| compound | space group | case | theory | remark | result | experiment |
|---|---|---|---|---|---|---|
| PtFe3Zr8 | #21 | [001]–[010] shear strain: +2.4% | OFR2 | - | D(E) averaged from about 0.4 eV below to about 0.4 eV above EF 1.062 states/eV per atom | - |
| Lu3PBi2 | #164 | (0001) plane strained biaxially by -2.25%, remaining dimensions unchanged | DFT (r2SCAN) | doubtful | strain energy Es 15.23 meV per atom | - |
| Al5NbTi6 | #10 | - | DFT-PBEsol | - | V/N 16.0 Å^3/atom | - |
| CrCaBr6 | #148 | - | BEEF-vdW | - | D(E) averaged from about 0.2 eV below to about 0.2 eV above EF 0.703 states/eV per atom; spin polarization P close to the Fermi level 87.95 %; maximum site-projected spin moment 2.731 μ_B | - |
| MnAl2SnO6 | R3 | - | DFT (r2SCAN) | - | V/N 10.0 Å^3/atom | - |
| LaIr2Zn2 | I4/mmm | +3.6% shear strain between [100] and [001] | MACE-MPA-0 (machine-learned potential) | - | strain energy Es 0.440 meV per atom; shear stress component 0.283 GPa | - |
| CsCl-type AlPd | - | under biaxial strain of +1.6% in the (001) plane | hybrid DFT (HSE06) | - | calculated VBM–CBM gap 0.00 eV | - |
| AlAsSiS | #156 | under biaxial strain of -0.5% in the (0001) plane | HSE06+BSE | - | reflectance (589 nm) 26.64 %; refractive index n (λ = 589 nm) 3.134 | - |
| UPSe | P4/nmm | - | rVV10 | - | magnetic moment 0.78 μ_B/atom | UPSe (I4/mmm): saturation moment per atom 0.3433 μB (5 K, spontaneous moment from easy-axis magnetisation) |
| Cu3FeHf4 | #47 | under biaxial strain of +0.8% in the (001) plane | DFT-PBEsol | - | length of lattice vector a 3.139 Å; lattice parameter b 4.567 Å; cell parameter along the c axis 8.948 Å; ρ_calc 12.43 g/cm3; mean nearest-neighbor separation 2.699 Å; shortest Cu–neighbor distance in the first coordination shell 2.710 Å | - |
| Mo3W2Nb4 | #164 | under biaxial strain of -0.5% in the (0001) plane | DFT (r2SCAN) | - | strain perpendicular to the (0001) plane 0.577 % | - |
| CuCa2PbSi2O8 | #164 | at the lattice parameters of BaCa2CuSi2O8 | DFT (r2SCAN) | - | reflectance (589 nm) 10.95 %; refractive index n (λ = 589 nm) 1.969; optical constant k at λ = 589 nm 0.174; refractive index n (λ = 193 nm) 2.485; optical constant k at λ = 193 nm 0.804 | - |
| Zn6Co3Ta2Hf | #35 | - | PET-OMat-S (machine-learned potential) | - | GH 42.94 GPa; aggregate Young's modulus Y (VRH) 115.2 GPa; Poisson's ratio (Voigt–Reuss–Hill average) 0.342; longitudinal sound speed in the polycrystalline material 4.128 km/s; transverse sound velocity vt of the polycrystalline aggregate 2.024 km/s; θD from elastic constants 276.6 K | - |
| In3Ti5 | #65 | - | optB88-vdW | doubtful: it includes the strain energy of another functional's geometry | enthalpy of formation -0.07 eV per atom | - |
| PdSi | #194 | at 3 gigapascals | OFR2 | - | calculated VBM–CBM gap 0.00 eV | PdSi (B31, Pnma) at ambient pressure: band gap 0 eV (a metal, no gap) |
| ordered SnTe0.2Se0.8 | #12 | at 3 gigapascals | SOGGA | - | V/N 25.4 Å^3/atom | - |